First-principles data

| crystal | symmetry | case | measured | functional | remark | vacuum work function [eV] |
|---|---|---|---|---|---|---|
| Pd$_5$Cu$_4$(101) slab | I4/mmm, #139 | film thickness 13.4 Å | - | WC | - | 4.84 |
| CoNiCu$_3$Al$_5$(110) slab | P4mm, #99 | film thickness 8.2 Å | - | LDA | doubtful | 4.86 |
| Sc$_5$Ir$_4$Pd(110) slab | P4/mmm, #123 | film thickness 6.7 Å | - | r2SCAN | - | 4.14 |
| ZrAg$_2$(100) slab | I4/mmm, #139 | film thickness 3.5 Å | - | PBEsol | - | 4.10 |
| Fe2PdNi2 | P4/mbm | (100) surface, 13.5 Å film | - | r2SCAN | - | 4.26 |
| Ba$_3$Ag$_4$Sn$_2$(010) slab | C2/m, #12 | film thickness 7.2 Å | - | LDA | - | 2.89 |
| VCl3 | C2/m | sheet, 2 layers | - | rVV10 | - | 6.10 |
| Sc$_2$Cu$_2$Bi(101) slab | P4/mbm, #127 | film thickness 8.4 Å | - | LDA | - | 3.12 |
| LaIr(10$\bar{1}$0) slab | P6$_3$/mmc, #194 | film thickness 15.4 Å | - | r2SCAN+SOC | - | 2.09 |
| Mg4In3Ga2 | C2/m | (001) surface, 8.9 Å film | - | vdW-DF-C09 | - | 4.08 |
| Ti4Ir3 | P-1 | (010) surface, 11.5 Å film | - | HSE06 | - | 4.02 |
| YAu3 | Pmmn | (001) surface, 15.3 Å film | - | r2SCAN | - | 3.84 |
| Zr$_2$TiSi$_2$(100) slab | P4/mbm, #127 | film thickness 10.2 Å | - | LDA | - | 3.72 |
| CoPt$_2$(10$\bar{1}$0) slab | P$\bar{6}$2m, #189 | film thickness 18.9 Å | - | HISS | doubtful | 5.05 |
| ScTiSi(001) slab | P4/nmm, #129 | film thickness 21.5 Å | - | r2SCAN+rVV10 | - | 3.26 |
| Co3Pt2Al | - | (110) film, about 8 Å thick ({110} on the underlying tetragonal axes), with Mn for the outermost Al | - | PBEsol | - | 5.06 |
| MnRh$_6$Al$_5$(010) slab | Cmmm, #65 | film thickness 18.9 Å | - | HSE12s | - | 4.75 |
| Rb$_2$HgGeSe$_4$ | - | thin (001)-oriented layer, ~14 Å thick, indexed on the ordered crystal's axes | - | LDA | - | 5.46 |
| NiSnSb2 | P3m1 | (11-20) surface, 8.2 Å film | - | BLYP | - | 3.76 |
| ordered Hf$_{0.5}$Ti$_{0.5}$Si$_2$(110) slab | Pmma, #51 | film thickness 7.6 Å | - | N12 | - | 3.98 |
| Ti$_8$Zn(001) slab | I4/mmm, #139 | film thickness 5.9 Å | - | r2SCAN | - | 3.84 |
| AuSb$_2$S$_2$ | - | two-dimensional structure | - | HSE06 | - | 4.56 |
| Fe2PtAl3 | P4/mmm | (101) surface, 11.0 Å film | - | SOGGA | - | 3.97 |
| rock-salt indium monoselenide(001) slab | - | film thickness 14.5 Å | InSe (R3m): work function = 4.5 eV ((001) face, XPS secondary-electron cutoff) | vdW-DF-cx | - | 4.37 |